Computed values

TaW2MoP4 (space group P3m1) / mBEEF / volume per atom: 14.4 Å³ per atom
InAl<sub>3</sub>P<sub>2</sub>As<sub>2</sub> (space group R3m), P = 6 GPa / GFN1-xTB (tight binding) / volume per atom: 21.0 Å³ per atom
8H-SiC (space group P63mc), -1.5% uniaxial strain along [0001] / PET-MAD-S 1.6 (machine-learned potential) / volume per atom: 10.2 Å³ per atom [observed: unstrained SiC (8-layer polytype, P63mc): volume = 10.34 Å³/atom (diffraction)]
TaCoRh (space group C2/m), under biaxial strain of -1.5% in the (001) plane / r2SCAN / volume per atom: 13.5 Å³ per atom
Ta3Mo2Rh (space group P4/mmm) / r2SCAN / volume per atom: 16.4 Å³ per atom
SrLaCuGa (space group F-43m) / MS2 / volume per atom: 26.0 Å³ per atom
PdPt<sub>2</sub>Pb<sub>2</sub> (space group R-3m) / PBEsol / volume per atom: 20.7 Å³ per atom
CsLiGeF<sub>6</sub> (space group P312), under biaxial strain of +3% in the (0001) plane / HSE06 / volume per atom: 17.8 Å³ per atom
TiZrNb<sub>2</sub>Si<sub>2</sub> (space group I4mm) / PBEsol / volume per atom: 16.9 Å³ per atom
CaPtP (space group I4<sub>1</sub>md) / r2SCAN / volume per atom: 19.5 Å³ per atom
ordered Ga<sub>0.4</sub>Al<sub>0.6</sub>N (space group I4/mmm), P = 8 GPa / r2SCAN / volume per atom: 8.5 Å³ per atom
Mg<sub>2</sub>Zn<sub>3</sub>SSe<sub>4</sub> (space group R3m), under biaxial strain of -1.6% in the (10-10) plane / PET-OMat-S (machine-learned potential) / volume per atom: 23.7 Å³ per atom
RbKCl<sub>2</sub>F<sub>2</sub> (space group Cmcm) / r2SCAN / volume per atom: 23.4 Å³ per atom
KRbBi2S4 (space group C2) / r2SCAN / volume per atom: 31.9 Å³ per atom
IrPdGeSi (space group Pmn2<sub>1</sub>) / PET-OMat-S (machine-learned potential) / volume per atom: 15.5 Å³ per atom
TaNbRuN3 (space group Amm2) / r2SCAN / volume per atom: 10.9 Å³ per atom
Zr<sub>2</sub>PdNiZn<sub>2</sub>In<sub>2</sub> (space group P-4m2) / HISS / volume per atom: 17.0 Å³ per atom
W<sub>5</sub>AlN<sub>6</sub> (space group P3m1) / r2SCAN / volume per atom: 11.5 Å³ per atom
SiO<sub>2</sub> (space group P6<sub>3</sub>22), uniaxially strained by +1.6% along [0001] / non-SCC DFTB (tight binding) / volume per atom: 14.8 Å³ per atom [observed: unstrained SiO2 (P3121): volume = 12.58 Å³/atom (diffraction)]
TiTa<sub>2</sub>Mo<sub>3</sub> (space group P4/mmm) / HSE06 / volume per atom: 16.2 Å³ per atom
fct CoPt / revTPSS / volume per atom: 13.0 Å³ per atom [observed: volume = 13.34 Å³/atom (diffraction)]
ordered W<sub>0.5</sub>Mo<sub>0.5</sub>Si (space group P4mm) / AM05 / volume per atom: 13.8 Å³ per atom
CaC<sub>2</sub>-III / PBEsol / volume per atom: 15.6 Å³ per atom [observed: CaC2 (P-1): volume = 16.32 Å³/atom (diffraction)]
CuZn<sub>2</sub>AlTe<sub>4</sub> (space group I-42m) / r2SCAN / volume per atom: 28.0 Å³ per atom